orthorhombic HfWSi4 in F222, #22 was studied in r²SCAN, where its density of states at the Fermi energy equals 0.192 states/eV per atom.

Within PBE, monoclinic Li2Zn2GaSb in Pm, #6 is found to have an E_f of -0.27 eV/atom.

Within PET-MAD-S 1.6+D3(BJ) (machine-learned potential), stannite CuZn2GaS4 is found to have a volume per atom of 18.8 A^3/atom. In the lab, CuZn2GaS4 (I-42m) shows a volume of 19.03 Å³/atom (299 K, diffraction).

Within LDA, orthorhombic IrNiSi2 in Pmc21, #26 is found to have an electronic density of states near the Fermi level (within about 0.2 eV) of 0.339 states/eV per atom.

hexagonal InTaC2 in P63mc, #186 (lattice fixed to that of InVC2) was studied in PBEsol, where its average nearest-neighbor distance ⟨d_NN⟩ equals 2.000 Å and its average distance from the Ta site to its 4 nearest neighbors equals 2.017 Å.

Within PBE0@PBE, CsGeI3 in P4/mbm is found to have a calculated direct band gap of 1.785 eV. As measured, CsGeI3 (R3m) has a band gap of 1.6 eV.

Within PBE+D3(BJ), trigonal W2SSe3 in P-3m1, #164 is found to have a Hill shear modulus of 45.83 GPa, a Young's modulus (Voigt–Reuss–Hill average) of 109.4 GPa, an elastic stiffness coefficient c11 of 213.9 GPa, an elastic stiffness coefficient c12 of 40.33 GPa and an elastic stiffness coefficient c13 of 12.25 GPa.

Within SevenNet-l3i5 (machine-learned potential), tetragonal W2GeSiO8 in I-4, #82 is found to have a lowest q = 0 optical phonon frequency ν_opt (minus sign if imaginary) of 85.81 cm^-1.

monoclinic HfZrNb2O8 in P2, #3 was studied in TPSS, where its electronic density of states near the Fermi level (within about 0.4 eV) equals 0.456 states/eV per atom.

hexagonal Sc2GaAlO6 in P-6m2, #187 ((10-10) biaxial strain, ε = +0.75%) was studied in PBEsol, where its elastic strain energy equals 1.020 meV atom⁻¹ and its mean biaxial stress (tension positive) equals 2.285 GPa.

orthorhombic MoNb2N3 in Immm, #71 was studied in PBE, where its volume per atom equals 10.6 A^3/atom.

Within PBEsol, HfTaC2 in P-4m2 (-2% biaxial strain in the (100) plane) is found to have a lattice parameter c of 4.816 Å, a volumetric mass density of 11.12 g cm⁻³, an average nearest-neighbor distance ⟨d_NN⟩ of 2.080 Å, a d_min(Ta–first shell) of 2.055 Å, a distance from Ta to its farthest first-shell neighbor of 2.072 Å and an ε_⊥ (normal to the (100) plane) of 2.152 %. In experiments on unstrained Ta0.5Hf0.5C (alloy, rock salt, Fm-3m), the density is 13.6 g/cm³ (X-ray diffraction).